First-principles data

crystal, space group, functional, remark, result, measured
GdSc2B6, C2/m, r2SCAN meta-GGA, -, largest local moment 7.00 μB; μ_0M 0.87 T; absolute spin polarisation at the Fermi level 2 %; energy advantage of parallel spin alignment over the best alternative arrangement 11 meV per magnetic atom, -
VFeB2, Pmc21, r2SCAN meta-GGA, -, largest local moment 2.07 μB; μ_0M 0.79 T; absolute spin polarisation at the Fermi level 11 %; energy advantage of parallel spin alignment over the best alternative arrangement 30 meV per magnetic atom, -
Fe(BF4)F, C2/c, r²SCAN+U, -, largest local moment 3.39 μB; μ_0M 0.00 T; energy advantage of parallel spin alignment over the best alternative arrangement -18 meV per magnetic atom, -
TiFeH4, P4/mmm, DFT (PBEsol), -, largest local moment 0.97 μB; μ_0M 0.00 T; absolute spin polarisation at the Fermi level 0.0 %; energy advantage of parallel spin alignment over the best alternative arrangement -31 meV per magnetic atom, -
TlCrF4, P4/mmm, r2SCAN meta-GGA, -, largest local moment 2.36 μB; μ_0M 0.00 T; energy advantage of parallel spin alignment over the best alternative arrangement -43.6 meV per magnetic atom, -
FeRhAs, Pnma, DFT (PBE), -, largest local moment 2.27 μB; μ_0M 0.61 T; absolute spin polarisation at the Fermi level 41 %; energy advantage of parallel spin alignment over the best alternative arrangement 51 meV per magnetic atom, -
USbAs, P4/nmm, r2SCAN meta-GGA, -, largest local moment 2.11 μB; μ_0M 0.00 T; absolute spin polarisation at the Fermi level 0.0 %; energy advantage of parallel spin alignment over the best alternative arrangement -23 meV per magnetic atom, -
Gd3WO6Cl3, P63/m, r2SCAN meta-GGA, the magnetic order is undecided, largest local moment 6.88 μB; μ_0M 1.28 T; energy advantage of parallel spin alignment over the best alternative arrangement 0.0 meV per magnetic atom, -
Cs2Mn2V2O9, R-3m, r²SCAN+U, -, largest local moment 3.08 μB; μ_0M 0.00 T; energy advantage of parallel spin alignment over the best alternative arrangement -88 meV per magnetic atom, -
KFeF4, I41/a, r²SCAN+U, -, largest local moment 3.91 μB; μ_0M 0.00 T; energy advantage of parallel spin alignment over the best alternative arrangement -4 meV per magnetic atom, -
PbMnTeO6, P312, r²SCAN+U, -, largest local moment 2.63 μB; μ_0M 0.00 T; energy advantage of parallel spin alignment over the best alternative arrangement -4 meV per magnetic atom, -
CrV2O4, I41/amd, r2SCAN meta-GGA, -, largest local moment 2.95 μB; μ_0M 1.28 T; absolute spin polarisation at the Fermi level 100 %; energy advantage of parallel spin alignment over the best alternative arrangement 10 meV per magnetic atom, -
Y3UOs4, Im-3m, r2SCAN meta-GGA, -, largest local moment 1.14 μB; μ_0M 0.00 T; absolute spin polarisation at the Fermi level 0.0 %; energy advantage of parallel spin alignment over the best alternative arrangement -53 meV per magnetic atom, -
Tb3Ga2, I4/mcm, r2SCAN meta-GGA, 4f moments left out, largest local moment 0.07 μB; μ_0M 0.02 T; absolute spin polarisation at the Fermi level 0.0 %, -
EuB4O7, C2, r2SCAN meta-GGA, the magnetic order is undecided, largest local moment 6.80 μB; μ_0M 0.80 T; energy advantage of parallel spin alignment over the best alternative arrangement 0.0 meV per magnetic atom, -
TiCl2F, Immm, r²SCAN+U, -, largest local moment 0.67 μB; μ_0M 0.00 T; energy advantage of parallel spin alignment over the best alternative arrangement -8 meV per magnetic atom, -
KCrSe2, Fd-3m, r2SCAN meta-GGA, -, largest local moment 3.12 μB; μ_0M 0.38 T; energy advantage of parallel spin alignment over the best alternative arrangement 37 meV per magnetic atom, "KCrSe2 (R-3m): saturation moment per atom = 0.6825 μB (in a saturating field, 2 K, vibrating-sample magnetometry)"
MnAl2Te4, I-42m, r²SCAN+rVV10, -, largest local moment 4.35 μB; μ_0M 0.00 T; energy advantage of parallel spin alignment over the best alternative arrangement -8 meV per magnetic atom, -
Sc3Co4Ge4, Immm, r2SCAN meta-GGA, -, largest local moment 1.36 μB; μ_0M 0.00 T; absolute spin polarisation at the Fermi level 0.0 %; energy advantage of parallel spin alignment over the best alternative arrangement -44 meV per magnetic atom, -
GdZnI5, P4/n, r²SCAN+rVV10, -, largest local moment 7.00 μB; μ_0M 0.00 T; energy advantage of parallel spin alignment over the best alternative arrangement -1 meV per magnetic atom, -
MnRuOs3, Cmcm, r2SCAN meta-GGA, -, largest local moment 2.89 μB; μ_0M 0.00 T; absolute spin polarisation at the Fermi level 0.0 %; energy advantage of parallel spin alignment over the best alternative arrangement -153 meV per magnetic atom, -
Li3Gd2NiSn2, Pn-3m, r2SCAN meta-GGA, -, largest local moment 7.19 μB; μ_0M 0.00 T; absolute spin polarisation at the Fermi level 0.0 %; energy advantage of parallel spin alignment over the best alternative arrangement -37 meV per magnetic atom, -
K5Ag3F12, P-1, r2SCAN meta-GGA, -, largest local moment 0.93 μB; μ_0M 0.00 T, -
Co2Pd6Pt, Cmmm, r2SCAN meta-GGA, -, largest local moment 2.36 μB; μ_0M 0.59 T; absolute spin polarisation at the Fermi level 59 %; energy advantage of parallel spin alignment over the best alternative arrangement 17 meV per magnetic atom, -